DFT results

We ran vdW-DF3-opt1 on orthorhombic Al5Co4Ru (Cmmm) ((001) plane strained biaxially by -2.4%) and found that its density of electronic states g(E) within roughly 0.2 eV on either side of the Fermi level is 0.348 states/eV per atom.

When cubic InIrZrMg (F-43m) is calculated with DFT-HSE06, the calculated smallest direct gap is 1.873 eV and the direction-averaged hole mass mh (harmonic mean) is 0.522 m_e.

We ran DD-r²SCANH on orthorhombic CBrN (Pmmn) and found that its calculated Eg is 8.68 eV.

When cubic RuH3 (Pm-3m) is calculated with WC, the single-crystal elastic constant C44 is 71.87 GPa, the VRH Poisson's ratio is 0.302, the isotropic aggregate VP is 7.038 km/s, the transverse wave speed cT in a polycrystalline solid is 3.750 km/s and the elastic Debye temperature θD is 707.3 K.

We ran DFT-PBEsol on tetragonal Cu2LuO4 (I41/a) (-2% uniaxial deformation along [001]) and found that its net spin moment is 0.12 μ_B/atom.

We ran SevenNet-0 (machine-learned potential) on trigonal AlGa5N3As3 (P3m1) (remark: without LO-TO splitting) and found that its highest Γ-point phonon frequency is 458 cm⁻¹.

When Cu2ZnO4 (Fd-3m) is calculated with DFT (LDA) (remark: doubtful: it includes the strain energy of another functional's geometry), the E_f is -0.91 eV atom⁻¹.

Measurements on CuMg2 (Fddd) find a volume of 18.22 Å³/atom (diffraction). We ran CHGNet 0.3.0 (machine-learned potential) on cubic CuMg2 (Fm-3m) and found that its volume is 20.2 Å3/atom.

When tetragonal Al4Ni2CuMn (P4/mmm) is calculated with AM05, the net spin moment is 0.30 μ_B/atom.

We ran DFT-PBEsol on Co2Ru2Ni3 (R3m) and found that its density of electronic states g(E) within roughly 0.2 eV on either side of the Fermi level is 1.397 states/eV per atom, its spin polarisation in the vicinity of the Fermi level is -39.95 % and its maximum site-projected spin moment is 1.703 μ_B.

When K2ZrTaO6 (Fm-3m) (+0.75% biaxial strain in the (001) plane) is calculated with DFT-r2SCAN, the volume is 13.8 Å3/atom.

We ran DFT-PBEsol on Pd5PbSb (P4/mmm) and found that its E_f is -0.34 eV atom⁻¹.